Calculated properties

DFT-PBE run on ilmenite CoMnO3 (remark: not the ground state) finished: cell volume per atom = 9.8 Å³/atom
DFT-PBE run on ScInO3 (C2/m, No. 12) finished: cell volume per atom = 13.2 Å³/atom
PET-OMAD-S (machine-learned potential) run on SnTa12GeSi2 (Fm-3, No. 202) finished: cell volume per atom = 16.9 Å³/atom
PET-OMAD-S (machine-learned potential) run on InBGa4Al6Sb12 (Cm, No. 8) finished: cell volume per atom = 28.2 Å³/atom
PBE+D3(BJ) run on LaTe3 (Cmcm) finished: cell volume per atom = 31.2 Å³/atom
DFT-PBE run on Rh2O3 (R-3c) finished: cell volume per atom = 10.8 Å³/atom
DFT (r2SCAN) run on antifluorite lithium sulfide (Fm-3m, No. 225) finished: cell volume per atom = 15.4 Å³/atom [lab value: volume 15.62 Å³/atom (diffraction)]
SevenNet-l3i5 (machine-learned potential) run on WC-type vanadium nitride finished: cell volume per atom = 8.6 Å³/atom [lab value: VN (Fm-3m): volume 8.82 Å³/atom (293 K, diffraction)]
DFT-PBE run on Zr2CN (P4/mmm) finished: cell volume per atom = 12.6 Å³/atom
PBE+D3(BJ) run on BiSbSeTe2 (R3m, No. 160) finished: cell volume per atom = 30.6 Å³/atom
optB86b-vdW run on C (carbon) (R-3m, No. 166) finished: cell volume per atom = 9.0 Å³/atom [lab value: C (Fd-3m): volume 5.67 Å³/atom (293 K, diffraction)]
DFT-PBEsol run on Al3Ga2In3P8 (Cm, No. 8) finished: cell volume per atom = 22.1 Å³/atom
DFT (r2SCAN) run on ZrHfLaNaO6 (Cm, No. 8) finished: cell volume per atom = 13.4 Å³/atom
DFT-PBE run on VTiO4 (Pc, No. 7) finished: cell volume per atom = 10.4 Å³/atom
DFT-PBE run on Ge7C (P-43m, No. 215) finished: cell volume per atom = 20.6 Å³/atom
GFN1-xTB (tight binding) run on diamond-cubic Ge (Fd-3m) finished: cell volume per atom = 24.4 Å³/atom [lab value: volume 22.63 Å³/atom (298 K, diffraction)]